Computed values

At the LC-ωPBE level, KBaB5O9 (space group P21/c, No. 14) (r2SCAN-optimized structure) shows a calculated min. direct gap of 12.43 eV. At the r2SCANh level, LiBa4Ga5Se12 (space group P-421c, No. 114) shows a calculated min. direct gap of 3.00 eV. In the lab, CsSmCdSe3 (Cmcm) shows a band gap of 2.47 eV (single crystal, (010) face). According to B3LYP, CsSmCdSe3 (space group Cmcm, No. 63) (remark: 4f levels left out) has a calculated min. direct gap of 3.21 eV. Experiment gives ZnSe (F-43m) a band gap of 2.6 eV (0 K). According to B3LYP, zincblende zinc monoselenide has a calculated min. direct gap of 2.34 eV. Experimentally, KTaO3 (Pm-3m) has a smallest direct gap of 4.15 eV (295 K, spectroscopic ellipsometry). At the hybrid DFT (HSE06) level, potassium metatantalate (space group Pm-3m, No. 221) (r2SCAN-optimized structure) shows a calculated min. direct gap of 4.23 eV. At the MS2 level, diamond-cubic Ge (space group Fd-3m) shows a calculated min. direct gap of 0.71 eV. According to r2SCAN, corrected for spin-orbit coupling, ReCl3 (space group R-3m) has a calculated min. direct gap of 1.07 eV. At the PBE0 level, HoNiSb (space group F-43m, No. 216) (r2SCAN-optimized structure) (remark: 4f levels left out) shows a calculated min. direct gap of 2.10 eV. According to PBE0, bismuth tetrathiophosphate (space group Ibca, No. 73) (after r2SCAN+rVV10 structural relaxation) has a calculated min. direct gap of 2.95 eV. Measurements on MnF2 (P42/mnm) find a band gap of 9.0 eV (rutile). According to r2SCAN0, rutile manganous fluoride (structure from r2SCAN with a Hubbard U correction) has a calculated min. direct gap of 6.11 eV. At the MS2 level, lithium azide (space group C2/m, No. 12) shows a calculated min. direct gap of 4.46 eV. According to PBE0, TlInP2Se6 (space group P-1, No. 2) (after r2SCAN+rVV10 structural relaxation) (remark: it relaxed far from the starting structure) has a calculated min. direct gap of 3.02 eV. At the DFT-PBEsol level, alpha-quartz-type gallium(III) arsenate shows a calculated min. direct gap of 3.37 eV. Measurements on CsCuS6 (P-1) find a band gap of 2.2 eV. According to HSE06 with spin-orbit coupling, CsCuS6 (space group P-1) (on the r2SCAN+rVV10 structure) has a calculated min. direct gap of 2.03 eV. Measurements on RuS2 (Pa-3) find a smallest direct gap of 1.85 eV. According to HSE06 with spin-orbit coupling, pyrite-type ruthenium(IV) sulfide (space group Pa-3, No. 205) (r2SCAN-optimized structure) has a calculated min. direct gap of 1.99 eV. At the B3LYP level, barium chromate(V) (space group R-3m, No. 166) shows a calculated min. direct gap of 2.38 eV. In experiments on Cs2AgBiBr6 (Fm-3m), the smallest direct gap is 2.5 eV (film, optical absorption). According to G0W0@r2SCAN, Cs2AgBiBr6 (space group Fm-3m) (on the r2SCAN+rVV10 structure) has a calculated min. direct gap of 3.81 eV. At the vdW-DF3-opt2 level, pyrochlore neodymium zirconium oxide (remark: 4f levels left out) shows a calculated min. direct gap of 3.51 eV. In the lab, MnI2 (P-3m1) shows a band gap of 4.4 eV (film, 1 layer, scanning tunnelling microscopy and spectroscopy). According to G0W0@HSE06, CdI2-type manganous iodide (using the Hubbard-U-corrected r2SCAN-rVV10 structure) has a calculated min. direct gap of 4.72 eV. When LaCuOTe (P4/nmm) is measured, the band gap is 2.4 eV (powder, optical measurement). At the r2SCAN with spin-orbit coupling level, lanthanum copper oxytelluride (space group P4/nmm, No. 129) (r2SCAN-optimized structure) shows a calculated min. direct gap of 1.32 eV. At the HSEsol level, Ca3Al2Si3O12 (space group Ia-3d, No. 230) shows a calculated min. direct gap of 7.12 eV. According to r2SCAN+D4, rocksalt vanadium(II) oxide (space group Fm-3m, No. 225) has a calculated min. direct gap of 1.90 eV. Experiment gives Tl6SeI4 (P4/mnc) a band gap of 1.86 eV (tetragonal, direct). According to hybrid DFT (HSE06), thallium selenide iodide (space group P4/mnc, No. 128) has a calculated min. direct gap of 2.26 eV. As measured, AuTeI (P21/c) has an optical gap of 0.9 eV (approximate value, spectral reflectance). At the QSGW level, AuTeI (space group P21/c, No. 14) (after r2SCAN+rVV10 structural relaxation) shows a calculated min. direct gap of 1.73 eV.